DFT results

Formula; Space group; Case; experimental value; Theory; Plasma energy of the free electrons [eV]
rock-salt TaC; Fm-3m; -; plasma energy = 7.9 eV (fit to optical phase data); r2SCAN, from the optical spectrum; 8.44
Sc4GeSe3; Pm-3m; -; -; r2SCAN, from the optical spectrum; 4.22
Ru3Si7; Im-3m; -; -; r2SCAN, from the optical spectrum; 2.99
TmTaGe; P4/nmm; -; -; r2SCAN, from the optical spectrum; 3.79
Pd2InTe; P-6m2; wavelength: 633, thickness: 10; -; PBEsol, from the optical spectrum; 4.72
Pr2Nd3Se6; C2/m; -; -; r2SCAN, from the optical spectrum; 4.07
Co2CuGe2; Pmma; -; -; r2SCAN, from the optical spectrum; 4.77
NaCl-type ThS; -; -; -; r2SCAN, from the optical spectrum; 5.83
TiTeS; P3m1; -; -; r2SCAN+rVV10, from the optical spectrum; 1.68
HfCoGe; Pnma; -; -; r2SCAN, from the optical spectrum; 1.82
Sr3ZnGa; Cmcm; -; -; r2SCAN+rVV10, from the optical spectrum; 2.69
Sr2Rh2Cu15; R-3m; -; -; r2SCAN, from the optical spectrum; 3.47
Y2In2S; R-3m; -; -; r2SCAN, from the optical spectrum; 4.32
MnP-type PtGe; -; wavelength: 1064, thickness: 10; -; r2SCAN, from the optical spectrum; 4.56
Nb3Mo2Ru; Cmmm; -; -; r2SCAN, from the optical spectrum; 5.31
Co2AlB2; Cmmm; -; -; r2SCAN, from the optical spectrum; 3.69